With SevenNet-l3i5 (machine-learned potential), we obtain for Rb₂MnSnS₄ (I-42m) a volume of 28.2 Å^3/atom.
Calculations on MnPtNi₄ (Cmmm) (uniaxially strained by +1.5% along [100]) with DFT (r2SCAN) yield a volume of 12.0 Å^3/atom.
With PET-OMat-S (machine-learned potential), we obtain for B₆NP₅ (Pmm2) a volume of 10.7 Å^3/atom.
Calculations on ordered Cs₂CdSe₀.₅S₁.₅ (Cm) with hybrid DFT (HSE06) yield a volume of 36.5 Å^3/atom.
Calculations on SrCuAl2Si (C2) with hybrid DFT (HSE06) yield a volume of 19.6 Å^3/atom.
With rVV10, we obtain for NiTe (R-3m) (uniaxially strained by -2% along [1-100]) a volume of 22.0 Å^3/atom. As measured, unstrained NiTe (P63/mmc) has a volume of 18.45 Å³/atom (diffraction).
With HSE12, we obtain for Ca2Pt2Sn (Immm) a volume of 22.7 Å^3/atom.
With rVV10, we obtain for PbCl₄ (I-42m) (under 3 GPa pressure) a volume of 25.8 Å^3/atom. As measured, PbCl4 (C2/c) at ambient pressure has a volume of 30.40 Å³/atom (150 K, diffraction).
Calculations on Ca2HfZrSb2P2 (P2/m) with DFT (r2SCAN) yield a volume of 24.8 Å^3/atom.
With DFT-PBEsol, we obtain for CdHgZn2S4 (Cm) a volume of 22.0 Å^3/atom.
With hybrid DFT (HSE06), we obtain for Ba₂V₂Se₂OF₂ (I4/mmm) (remark: not the ground state) a volume of 19.5 Å^3/atom.
Calculations on ordered In₀.₆Al₀.₄P₀.₄Sb₀.₆ (R3m) with MACE-MPA-0 (machine-learned potential) yield a volume of 29.4 Å^3/atom.
With hybrid DFT (HSE06), we obtain for Na₂ZnSnS₄ (I-42m) a volume of 25.0 Å^3/atom.
With DFT-PBEsol, we obtain for ordered TaW₀.₅Mo₀.₅N₂ (Pmm2) a volume of 10.3 Å^3/atom.
With DFT (r2SCAN), we obtain for Y₆Pd₂LiAg₃ (I4mm) a volume of 23.1 Å^3/atom.
Calculations on Mo₂Ge (I4/mcm) with r2SCAN-L yield a volume of 15.5 Å^3/atom.
With PET-OMat-S (machine-learned potential), we obtain for Pd₆CuAu₂Zn₃ (Cmmm) (under 20 GPa pressure) a volume of 13.6 Å^3/atom.
Calculations on K₂Pb₂S₃ (C2/m) with WC yield a volume of 32.1 Å^3/atom.
With PET-MAD-S 1.6 (machine-learned potential), we obtain for Ga₆N₂P₃As (P3m1) a volume of 17.5 Å^3/atom.
Calculations on YZrC₂ (P4/mmm) with MACE-MPA-0 (machine-learned potential) yield a volume of 14.7 Å^3/atom.
Calculations on MoW₂N₃ (R32) with PET-MAD-S 1.6 (machine-learned potential) yield a volume of 10.1 Å^3/atom.
With hybrid DFT (HSE06), we obtain for TiNi₂Si₂ (I4/mmm) a volume of 12.6 Å^3/atom.
Calculations on NaFeS₃ (R-3) with DFT (r2SCAN) yield a volume of 19.1 Å^3/atom.
Calculations on ordered BaAgP₀.₅As₀.₅ (Amm2) with DFT (r2SCAN) yield a volume of 27.0 Å^3/atom.